Simulation summary

formula	space group	system	functional	remark	result	measured
LiMgGa2	P2/m, monoclinic	-	MACE-MPA-0 (machine-learned potential)	-	formation energy from the elements -0.2 eV/atom	-
Ge2SeTe	Cm, monoclinic	-	HSE06@PBE	-	theoretical lowest direct band-gap energy E_dir 0.965 eV	-
cubic rhenium(VI) oxide	-	uniaxial [001] strain of -1%	r2SCAN	-	V/N 13 Å³ per atom	unstrained ReO3 (Pm-3m): volume 13.02 Å³/atom (diffraction)
VPtSe4	C2/m, monoclinic	-	PBE+D3(BJ)	-	density of states N(E) averaged over approximately EF ± 0.2 eV 0.405 states/eV per atom; spin polarisation in the vicinity of the Fermi level 61.01 %; maximum site-projected spin moment 1.264 Bohr magnetons	-
V2Al5	P4/mbm	+0.5% biaxial strain in the (001) plane	LAK	-	density of states N(E) averaged over approximately EF ± 0.4 eV 0.514 states/eV per atom	-
WTaS3Se	-	sheet	PBE	-	density of states N(E) averaged over approximately EF ± 0.2 eV 0.480 states/eV per atom; mean 2D Young's modulus 113.9 N/m	-
normal spinel Mg2TiO4	Fd-3m	-	r2SCAN	-	low-frequency dielectric constant 10	static permittivity 14 (ceramic)
KInP2S7	C2	+1.5% biaxial strain in the (010) plane	r2SCAN	doubtful	CBM effective mass 1.63 m_0	-
W2Mo2SeTe7	Pm, monoclinic	ε_biax = -2% in the (001) plane	r2SCAN	-	density of states N(E) averaged over approximately EF ± 0.4 eV 0.250 states/eV per atom	-
cubic perovskite barium metatitanate	-	-	PW91	-	theoretical lowest direct band-gap energy E_dir 1.878 eV	band gap 3.41 eV (thermal gap from high-temperature equilibrium conductivity (above 600 C), conductivity minimum vs PO2)
Mg2CuHgO4	R3m, rhombohedral	-	PBE+D3(BJ)	-	density of states N(E) averaged over approximately EF ± 0.2 eV 0.227 states/eV per atom; spin polarisation in the vicinity of the Fermi level -91.78 %; maximum site-projected spin moment 0.619 Bohr magnetons	-
SbSe3	P4/mmm, tetragonal	under +5.4% shear between [001] and [100]	r2SCAN	without LO-TO splitting	highest optical phonon frequency at Γ 118 cm-1	-